First-principles data

r²SCAN+rVV10 run on wurtzite CdTe in P63mc finished: average volume per atom = 34.7 Å^3/atom [observed: CdTe (F-43m): volume 34.01 Å³/atom (diffraction)]
PBEsol run on CsCa2Cu9As5 in P-6m2 finished: average volume per atom = 17.6 Å^3/atom
r2SCAN run on Sr3YBiSe3 in I-43m finished: average volume per atom = 31.1 Å^3/atom
HSE06 run on thulium tantalate (TmTaO4) in P2/c, No. 13 finished: average volume per atom = 11.9 Å^3/atom